First-principles data

compound; symmetry; system; experiment; functional; atomic volume [Å³/atom]
Lu4HfS8; C2/m; -; -; r2SCAN+D4; 23.7
MgTi3O6; R3; spin polarisation off; -; DFT-r2SCAN; 10.2
YSc3C3; R3c; -; -; DFT-r2SCAN; 14.4
Zn2VN3; Cmc2_1; -; -; DFT-r2SCAN; 11.5
La4Si4O13; P-1; -; -; DFT-r2SCAN; 14.7
orthorhombic LaYO3; -; -; -; DFT-PBEsol; 14.9
MgCdZnAs2; P42/nmc; -; -; DFT-r2SCAN; 23.2
rocksalt CrN; -; -; volume = 8.92 Å³/atom (diffraction); DFT-r2SCAN; 8.9
Sr2MgOsSi2; P4/nmm; -; -; DFT-r2SCAN; 24.0
ordered Na0.5Li0.5CaMnV2P3O12; P1; -; -; r2SCAN+U; 11.3
Li2PbSiO4; I-42m; -; -; DFT-r2SCAN; 11.5
orthorhombic CuS; -; -; volume = 16.71 Å³/atom (8 K, diffraction); DFT-r2SCAN; 16.8
LiZnScO3; Pnma; -; -; r2SCAN+rVV10; 9.7
BaSnO3; P6_3/mmc; -; BaSnO3 (Pm-3m): volume = 13.87 Å³/atom (diffraction); DFT-r2SCAN; 14.4
BaW3ReN5; P4mm; -; -; r2SCAN+rVV10; 13.2
Ge2OS; R-3; -; -; DFT-HSE06; 23.8